hcp Tb by revPBE (remark: 4f moments left out) => magnetic moment 0.00 Bohr magnetons per atom [expt.: saturation moment per atom = 9.24 μB (extrapolated to 0 K)]
cubic EuF₂ by vdW-DF2 => magnetic moment 2.33 Bohr magnetons per atom
Ni₂MnIn (#225) by B3LYP => magnetic moment 1.28 Bohr magnetons per atom [expt.: saturation moment per atom = 1.028 μB (5 K, SQUID magnetometry)]
B2 TiFe by r²SCAN-L => magnetic moment 0.00 Bohr magnetons per atom
MoF₅ (#12) by SCAN => magnetic moment 0.00 Bohr magnetons per atom
T′-Nd₂CuO₄ by BLYP (remark: 4f moments left out) => magnetic moment 0.00 Bohr magnetons per atom
Fe₂Ge₃ (#116) by PBE+D3 => magnetic moment 0.00 Bohr magnetons per atom
CrP₄ (#15) by r²SCAN+D4 (remark: in its own antiferromagnetic order) => magnetic moment 0.00 Bohr magnetons per atom
CdCl2-type NiCl2 (R-3m) by r²SCAN+D3 (remark: in its own antiferromagnetic order) => magnetic moment 0.00 Bohr magnetons per atom
hcp Dy by optB88-vdW (remark: 4f moments left out) => magnetic moment 0.00 Bohr magnetons per atom [expt.: saturation moment per atom = 10.2 μB (extrapolated to 0 K)]
calcite-type VBO₃ by revPBE => magnetic moment 0.40 Bohr magnetons per atom [expt.: net moment = 0.362 μB/atom (from static magnetisation)]
CsCl-type TiNi by BLYP => magnetic moment 0.00 Bohr magnetons per atom
LaNiO2 (P4/mmm) by BEEF-vdW (remark: in its own antiferromagnetic order) => magnetic moment 0.00 Bohr magnetons per atom
orthorhombic TiPd martensite by BLYP => magnetic moment 0.00 Bohr magnetons per atom
Cr₃C₂ (#62) by r²SCANh (remark: in its own antiferromagnetic order) => magnetic moment 0.00 Bohr magnetons per atom
CdI2-type VCl₂ by GGA-PBE (remark: in its own antiferromagnetic order) => magnetic moment 0.00 Bohr magnetons per atom
SrFe₂As₂ (#139) by LAK (remark: in its own antiferromagnetic order) => magnetic moment 0.00 Bohr magnetons per atom
Sc5Sn3 (P63/mcm) by revPBE+D3 => magnetic moment 0.00 Bohr magnetons per atom
CePt₂ (#227) by GGA-PBEsol => magnetic moment 0.20 Bohr magnetons per atom
zircon-type YCrO₄ by LDA => magnetic moment 0.16 Bohr magnetons per atom
pyrite-type MnSe₂ by HSE (remark: in its own antiferromagnetic order) => magnetic moment 0.00 Bohr magnetons per atom [expt.: MnSe2 (P-3m1): saturation moment per atom = 1.3 μB (monolayer, film, approximate, MBE-grown on GaSe-seeded GaAs)]
rhombohedral Ni₃S₂ by BLYP => magnetic moment 0.00 Bohr magnetons per atom
CePt (Cmcm) by r²SCAN => magnetic moment 0.54 Bohr magnetons per atom
wolframite NiWO₄ by HSE06+D3 (remark: D3 may have made this false; in its own antiferromagnetic order) => magnetic moment 0.00 Bohr magnetons per atom